Calculated properties

* RuGa₂ (Fddd): r2SCAN binding energy per atom relative to free atoms 4.42 eV per atom
* alpha-Li₂IrO₃ (C2/m): HSE06+D3 B0 124 GPa [expt.: bulk modulus 106 GPa (single crystal, synchrotron single-crystal XRD to 3.8 GPa)]
* RuO₂ (Pa3̄): rev-vdW-DF2 local spin moment on Ru 0.00 μB
* Li₂MoO₃(TeO₃) (P2₁/c), on the r2SCAN structure: r2SCAN with independent particles and HSE06's gap, where absorption reaches 1 per μm (remark: by direct transitions alone, 0.15 eV above the indirect gap) calculated optical gap 4.41 eV
* tellurantimony (Sb₂Te₃): HSEsol (remark: the highest polar mode's) TO phonon wavenumber at the Brillouin zone centre 161 cm-1
* SrMgF₄ (P2₁): r2SCAN0 ΔHf -4.1 eV per atom
* Tl₂TeI₆ (P2₁/c): PBEsol ΔHf -0.4 eV per atom
* wolframite NiWO₄: vdW-DF2 mean atomic volume 12 Å³/atom [expt.: volume 10.65 Å³/atom (diffraction)]
* SrMgSnSe₄ (Fdd2): LDA ΔHf -1.1 eV per atom
* xenotime HoPO₄: BEEF-vdW polycrystalline shear modulus G 62.9 GPa, isotropic modulus of elasticity E 163 GPa, Poisson's ratio (polycrystalline average) 0.298, C11 248 GPa, C12 25.4 GPa, C13 89.8 GPa [expt.: Young's modulus 170 GPa (polycrystal, 98% dense), Poisson's ratio 0.299 (polycrystal, 98% dense)]
* Heusler Fe₂MnSi: AM05 lattice constant a 5.515 Å [expt.: a = 5.663 Å (L21, 298 K)]
* K2NiF4-type Sr₂TiO₄: MS2 ΔHf -3.2 eV per atom [expt.: formation enthalpy -2288 kJ/mol (298 K, Kubaschewski's thermochemical tables)]
* Mn₃Al₂Si₃O₁₂ (Ia3̄d): revTPSS ΔHf -2.5 eV per atom [expt.: formation enthalpy -5686.9 kJ/mol (spessartine, 298 K)]
* Ni3Ti-type HfPd₃: revPBE ΔHf -0.8 eV per atom [expt.: formation enthalpy -354 kJ/mol, or -0.9172 eV/atom (powder, direct synthesis calorimetry)]
* PdPb₂ (I4/mcm): r2SCAN0 mean atomic volume 23 Å³/atom [expt.: volume 22.95 Å³/atom (diffraction)]
* rock-salt LaS (Fm-3m): r2SCAN+D3 ΔHf -2.5 eV per atom [expt.: formation enthalpy -456 kJ/mol (298 K)]